formula & space group & system & functional & remark & net magnetic moment μ [μB per atom] & experimental value \\
\hline
1T-VTe2 & P-3m1 & +2.25% shear strain between [1-100] and [11-20] & r2SCAN+D3(BJ) & - & 0.43 & - \\
Ni2Pd7 & Fmmm & - & GGA-PBEsol & doubtful: two programs disagree under PBEsol & 0.44 & - \\
Mn4HgSeTe4 & I-4 & on the lattice of Cd4HgSeTe4 & HSE & - & 2.00 & - \\
AsCoLa & I41md & - & r²SCAN & - & 0.34 & - \\
Heusler AlCo2Ti & - & +2.4% (001) biaxial strain & GGA-PBEsol & - & 0.24 & unstrained AlCo2Ti (Fm-3m): saturation moment per atom 0.185 μB \\
GeTiV & P-62m & - & HSE & - & 0.53 & - \\
GePdSiV & Pmn21 & lattice parameters set to HfPdGeSi values & GGA-PBEsol & - & 0.25 & - \\
Cd2Mn2SeTe3 & P3m1 & - & LDA & not the ground state & 1.25 & - \\
CaCr4MnSe8 & F-43m & - & mBEEF & - & 1.21 & - \\
As2Mn2O7 & C2/m & - & PBEsol+SOC & not the ground state & 0.91 & - \\
AlCoIrZr & F-43m & ε_biax = +2.4% in the (001) plane, all other strains zero & r²SCAN & - & 0.25 & - \\
F6FeLi & R-3 & lattice parameters set to LiOsF6 values & AK13 & - & 0.38 & - \\
Mo2NiGa & F-43m & on the lattice of Fe2NiGa & PBEsol+SOC & - & 0.00 & - \\
Ce3NaRb2S6 & C2/m & - & r²SCAN & - & 0.25 & - \\
F6MnRb2V & Fm-3m & - & PBEsol+U & - & 0.20 & - \\
AgCoIn2Bi2 & F222 & - & HSE & doubtful: it relaxed to a cell whose proportions differ from the given one's by over 8% & 0.32 & - \\
Mn2PtW & P4/mmm & +1.6% [110] uniaxial strain & PBEsol+SOC & - & 0.49 & - \\
MnRu2Sn & P4/mmm & - & r²SCAN & - & 0.84 & - \\
Cu3Ti & Pm-3m & - & HSE & - & 0.61 & - \\
CoGdSi3 & Fmm2 & - & HSE & - & 1.39 & - \\
MnS2 & R-3m & - & r²SCAN & - & 1.00 & - \\
CoPtRh2 & I-4m2 & - & MS0 & - & 0.66 & - \\
Mn2Sb2Sr & P-3m1 & +1% (0001) biaxial strain & r2SCAN+SOC & not the ground state & 1.78 & - \\
spinel MgV2O4 & Fd-3m & +3% biaxial strain in the (001) plane & r²SCAN & not the ground state & 0.57 & - \\
AlFe2Pd2 & R-3m & lattice parameters set to Fe2Co2Al values & GGA-PBEsol & - & 0.92 & - \\
CoMn2Zn & P4mm & ε_biax = +1.5% in the (100) plane, all other strains zero & mBEEF & - & 2.32 & - \\
Al2CoIr & Fm-3m & lattice parameters set to IrRhAl2 values & r2SCAN+rVV10 & - & 0.15 & - \\
wurtz-stannite Cu2MnS4Si & - & - & GGA-PBEsol & - & 0.62 & - \\
Co3Ni & Pm-3m & lattice parameters set to MoCo3 values & OFR2 & - & 1.47 & - \\
CdHg2Mn2O5 & R3m & lattice parameters set to CdHg2Zn2O5 values & r²SCAN & - & 0.94 & - \\
Co4NiTa & F-43m & - & GGA-PBEsol & - & 0.64 & - \\
L12 Pd3V & - & ε_biax = +2.4% in the (111) plane, all other strains zero & r²SCAN & not the ground state & 0.42 & - \\